Calculated properties

Crystal; Space group; System; Theory; Remark; Volume [Å³ per atom]; observed
Pb5C4Ge; R3m; -; LDA; -; 19; -
AgCu7O4; P2/m; -; GGA-PBEsol; -; 13; -
ordered Fe2Sb0.5As0.5; P4mm; -1.2% isotropic strain within the (110) plane; GGA-PBEsol; -; 13; -
PbSrIr2O6; P-6m2; -; LAK; -; 14; -
ordered Hf0.25Ti0.75O2; C222; -; GGA-PBEsol; -; 12; -
Pb2HfTiO6; Pmm2; -0.5% isotropic strain within the (100) plane; SevenNet-0+D3(BJ) (machine-learned potential); -; 13; -
Cs2AgYCl6; Fm-3m; -; revTPSS; -; 31; -
LaScTa2S8; Cm; -; GGA-PBE; -; 25; -
AlBN2; P3m1; -; WC; -; 8; -
MnHgTe2; P-4m2; -; GGA-PBEsol; not the ground state; 32; -
ZrGeSi2O8; Imm2; -; rigid-ion Morse (force field); -; 10; -
Ni3Al; Fm-3m; at a pressure of 6 GPa; EAM (force field); -; 10; -
WRe; P3m1; at a pressure of 16 GPa; LDA; -; 14; -
NiAu2O4; I41/a; +1% biaxial strain in the (001) plane; MACE-MPA-0 (machine-learned potential); doubtful: it relaxed to a cell whose proportions differ from the given one's by over 8%; 12; -
CaPbHf2O6; Amm2; -; MACE-MPA-0 (machine-learned potential); -; 14; -
GaN; P63/mmc; -; LDA; -; 15; GaN (P63mc): volume = 11.52 Å³/atom (diffraction)
LiF; -; +1.6% axial strain in the [001] direction; r2SCAN+D4; -; 8; unstrained LiF (Fm-3m): volume = 8.17 Å³/atom (diffraction)
HfZrPdPtSi2; Pmc21; -; CHGNet 0.3.0 (machine-learned potential); -; 16; -
half-Heusler LaPtBi; -; -; LDA+U; -; 26; -
CuPt-ordered In0.5Ga0.5Sb; -; -; SevenNet-l3i5 (machine-learned potential); -; 33; -
AlNbO4; Cmmm; +0.8% biaxial strain in the (010) plane; MACE-MPA-0 (machine-learned potential); -; 11; -
LuLa4Sc3Si4; C2/m; +0.5% axial strain in the [001] direction; GGA-PBEsol; -; 25; -
HgCdSeTe; P4/mmm; -; LDA; -; 24; -
TiCo4Al8; I4/mmm; -; GGA-PBEsol; -; 13; -